Within hybrid DFT (HSE06), Cd$_{2}$Ba$_{6}$Li$_{2}$S$_{9}$ (P$\bar{3}$m1, no. 164) is found to have a calculated smallest valence-to-conduction band separation at the same k-point of 2.51 eV. Within DFT (r2SCAN), CaO2 (P212121) is found to have a calculated bandgap energy of 3.9 eV. Within DFT (r2SCAN), MnCoCdSe$_{4}$ (Imma, no. 74) is found to have a maximum on-site magnetic moment of 3.90 Bohr magnetons, a magnetic polarization J of 0.31 T, an absolute spin polarisation at the Fermi level of 100 % and an E(lowest non-FM order) − E(FM) of 9 meV per magnetic atom. Experiment gives Ru7Lu4Ge6 (Im-3m) a volume of 16.45 Å³/atom (diffraction). Ru$_{7}$Lu$_{4}$Ge$_{6}$ (Im$\bar{3}$m, no. 229) was studied in DFT (r2SCAN), where its mean atomic volume equals 16 Å^3/atom. Measurements on NaCrS2 (R-3m) find a volume of 17.67 Å³/atom (4 K, diffraction). sodium chromium disulfide (Fd$\bar{3}$m, no. 227) was studied in r2SCAN+rVV10, where its mean atomic volume equals 17 Å^3/atom. Within r2SCAN+U, Rb2LiCrF6 (Fm-3m) (remark: the magnetic order is undecided) is found to have a maximum on-site magnetic moment of 2.42 Bohr magnetons, a magnetic polarization J of 0.26 T and an E(lowest non-FM order) − E(FM) of 0.0 meV per magnetic atom. Within hybrid DFT (HSE06), IrScS$_{3}$ (Pnma, no. 62) is found to have a calculated bandgap energy of 1.7 eV. Within DFT-PBE, LaBr2 (I4/mmm) is found to have a net spin moment of 0.0 μ_B/atom. Within hybrid DFT (HSE06), C-type erbium disilicate (remark: 4f levels left out) is found to have a calculated smallest valence-to-conduction band separation at the same k-point of 6.71 eV. Within DFT (r2SCAN), Mn$_{3}$Li$_{2}$B$_{2}$O$_{7}$ (Cc, no. 9) is found to have a maximum on-site magnetic moment of 3.93 Bohr magnetons, a magnetic polarization J of 0.00 T and an E(lowest non-FM order) − E(FM) of -159 meV per magnetic atom. Within r2SCAN+U, Cr$_{4}$B$_{6}$O$_{15}$ (R3, no. 146) is found to have a maximum on-site magnetic moment of 2.38 Bohr magnetons, a magnetic polarization J of 0.00 T and an E(lowest non-FM order) − E(FM) of -41 meV per magnetic atom. HfY$_{2}$CaO$_{6}$ (Cm, no. 8) was studied in hybrid DFT (HSE06), where its calculated smallest valence-to-conduction band separation at the same k-point equals 5.36 eV, its density equals 5.97 g/cm3 and its decomposition energy (negative if stable) equals 100 meV/atom. Within r2SCAN+rVV10, OsLiO$_{4}$ (C2/m, no. 12) is found to have a mean atomic volume of 10 Å^3/atom. Within DFT (r2SCAN), europium(II) sulfate (I$\bar{4}$2m, no. 121) is found to have a decomposition energy (negative if stable) of 14 meV/atom. Within r2SCAN+rVV10, Cr$_{6}$Cu$_{3}$Na$_{4}$Se$_{12}$ (P1, no. 1) is found to have a ΔH$_{f}$ of -0.8 eV atom⁻¹. When AuCsCl3 (Fm-3m) is measured, the volume is 28.61 Å³/atom (diffraction). Within r2SCAN+rVV10, cubic perovskite AuCsCl$_{3}$ is found to have a mean atomic volume of 27 Å^3/atom. K2MgF4 (I4/mmm) was studied in r2SCAN0, where its net spin moment equals 0.0 μ_B/atom. Within DFT-PBE, RbCrTe3 (P63/mmc) is found to have a maximum on-site magnetic moment of 2.36 Bohr magnetons, a magnetic polarization J of 0.00 T, an absolute spin polarisation at the Fermi level of 0.0 % and an E(lowest non-FM order) − E(FM) of -31 meV per magnetic atom. Within DFT (r2SCAN), potassium metaantimonate (Fd$\bar{3}$m, no. 227) is found to have a ΔH$_{f}$ of -1.8 eV atom⁻¹. LiLa2FeO6 (P21/c) was studied in DFT-PBE, where its ΔH$_{f}$ equals -2.5 eV atom⁻¹. Within DFT-PBE, MgHo$_{2}$Si$_{2}$ (P4/mbm, no. 127) is found to have a density of 6.38 g/cm3, a decomposition energy (negative if stable) of -47 meV/atom and a DOS(E$_{F}$) of 0.32 per eV per atom. BeBaSi$_{2}$O$_{6}$ (P1, no. 1) was studied in DFT (r2SCAN), where its density equals 4.06 g/cm3, its decomposition energy (negative if stable) equals 68 meV/atom and its E$_{coh}$ equals 6.32 eV atom⁻¹. rubidium germanium bromide (Imma, no. 74) was studied in r2SCAN+rVV10, where its net spin moment equals 0.0 μ_B/atom. Within DFT (r2SCAN), Re$_{2}$ThC$_{3}$ (Cmmm, no. 65) is found to have a density of 12.50 g/cm3, a decomposition energy (negative if stable) of 457 meV/atom, an E$_{coh}$ of 7.11 eV atom⁻¹ and a DOS(E$_{F}$) of 0.41 per eV per atom.